Crystal, Symmetry, Case, Method, Remark, Result, observed
Sc2NbVO7, #8, -, PET-OMat-S (machine-learned potential), -, atomic volume 14.1 Å3/atom, -
AlB5P5As, #6, under uniaxial strain of +1% in the [010] direction, DFT (PBEsol), -, atomic volume 13.2 Å3/atom, -
YTaGa, #129, -, SevenNet-l3i5 (machine-learned potential), -, c44 10.90 GPa; Poisson's ratio (Voigt–Reuss–Hill average) 0.404, -
Cu2SiS2Se, #44, -, HSE06 hybrid DFT, -, atomic volume 18.9 Å3/atom, -
BiGaO3, Pmc21, -, HSE06 hybrid DFT, -, computed energy gap 3.66 eV, -
ordered Cd0.75Zn0.25Se, #160, -, HSE12s, -, computed E_g (direct) 1.665 eV, -
Ti3Ru4Cu, R-3m, -, r2SCAN meta-GGA, -, density of electronic states g(E) within roughly 0.2 eV on either side of the Fermi level 0.642 states/eV per atom, -
rhombohedral V2O3, -, (10-10)-plane biaxial strain: -1%, MACE-MPA-0 (machine-learned potential), -, atomic volume 10.6 Å3/atom, unstrained V2O3 (R-3c): volume 9.91 Å³/atom (diffraction)
Sr2ZrTiN4, #99, -, r2SCAN meta-GGA, doubtful, conduction-band effective mass 0.35 m_0, -
Si3Ge2Sn, Imm2, -, PET-OMat-S (machine-learned potential), -, K_0 64 GPa, -
SnMoS2Se2, #187, at the lattice parameters of TiMoS2Se2, HISS, -, computed energy gap 0.82 eV, -
Lu2S2Se, #71, -, rev-vdW-DF2, -, atomic volume 25.1 Å3/atom, -
tetradymite-type Bi2Te2Se, -, under uniaxial strain of -3% in the [1-100] direction, HSE06+D3(BJ), -, computed E_g (direct) 0.406 eV; strain energy 5.435 meV per atom; uniaxial stress σ (positive in tension) -1.858 GPa, "unstrained Bi2Te2Se (kawazulite, rhombohedral tetradymite-type, R-3m): band gap 0.28 eV (295 K, infrared transmission)"
KLaSi2O6, #225, -, BEEF-vdW, -, computed E_g (direct) 2.566 eV, -
NbCu3, #221, -, r2SCAN meta-GGA, -, computed energy gap 0.00 eV, -
BaCaBeN2, #63, -, DFT (PBEsol), -, ΔE_f -0.82 eV atom⁻¹, -
AuGeAs, #156, -, LDA+SOC, -, density of electronic states g(E) within roughly 0.2 eV on either side of the Fermi level 0.449 states/eV per atom; mean Fermi velocity ⟨v_F⟩ 9.788 10⁵ m/s, -
TiRu2RhAl2, #99, -, HSE06 hybrid DFT, -, atomic volume 13.5 Å3/atom, -
K2Ba2BiSb, P-4m2, -0.75% biaxial strain in the (100) plane, DFT (PBEsol), -, atomic volume 45.5 Å3/atom, -
Zr4AgGa, I422, -, HISS, without LO-TO splitting, highest phonon wavenumber at q = 0 (without LO–TO splitting) 272 cm^-1, -
Zr2HfGeO8, #82, -, DFT (PBEsol), -, arithmetic mean of the Voigt and Reuss shear moduli 61.36 GPa; polycrystalline Young's modulus (Hill) 168.3 GPa; largest normal-mode wavenumber at the simulation cell's Brillouin-zone center 737.8 cm^-1; enthalpy of mixing ΔH_mix from the I41/a end members ZrGeO4 and ZrHfO4 -11.02 meV per atom; Poisson's ratio (Voigt–Reuss–Hill average) 0.372, -
Cu2AuIn, #123, -, DFT (PBEsol), -, density of electronic states g(E) within roughly 0.2 eV on either side of the Fermi level 0.269 states/eV per atom; mean Fermi velocity ⟨v_F⟩ 11.00 10⁵ m/s; arithmetic mean of the Voigt and Reuss shear moduli 36.17 GPa; polycrystalline Young's modulus (Hill) 99.82 GPa; c11 190.0 GPa; c12 98.98 GPa, -
MgSiPSb, #24, at the lattice parameters of MgSiPAs, DD-r2SCANH, -, computed energy gap 1.18 eV, -
Sn2HfSiO6, #146, (0001)-plane biaxial strain: -1%, evGW0@r2SCAN, -, computed E_g (direct) 4.840 eV, -
D019 Fe3Ga, -, -, MS-B86bl, -, atomic volume 12.0 Å3/atom, Fe3Ga (Pm-3m): volume 12.45 Å³/atom (diffraction)
NbVNi4, #65, -, HSE06 hybrid DFT, -, computed energy gap 0.00 eV, -
rhombohedral Al4C3, #166, -, r2SCAN meta-GGA, -, atomic volume 11.5 Å3/atom, volume 11.42 Å³/atom (diffraction)
AgHg2GaSe4, #121, -, DFT-LDA, without LO-TO splitting, highest phonon wavenumber at q = 0 (without LO–TO splitting) 244 cm^-1, -
ScPt2Sn, #123, -, r2SCAN meta-GGA, -, ΔE_f -0.88 eV atom⁻¹, -
Li2RhO2F, #164, -, r2SCAN+D3(BJ), -, ΔE_f -2.03 eV atom⁻¹, -
SrPb4Se2S3, Immm, -, PET-OMAD-S (machine-learned potential), -, ΔE_f -0.85 eV atom⁻¹, -
PbSbO2F, #11, -, DFT (PBEsol), without LO-TO splitting, highest phonon wavenumber at q = 0 (without LO–TO splitting) 597 cm^-1, -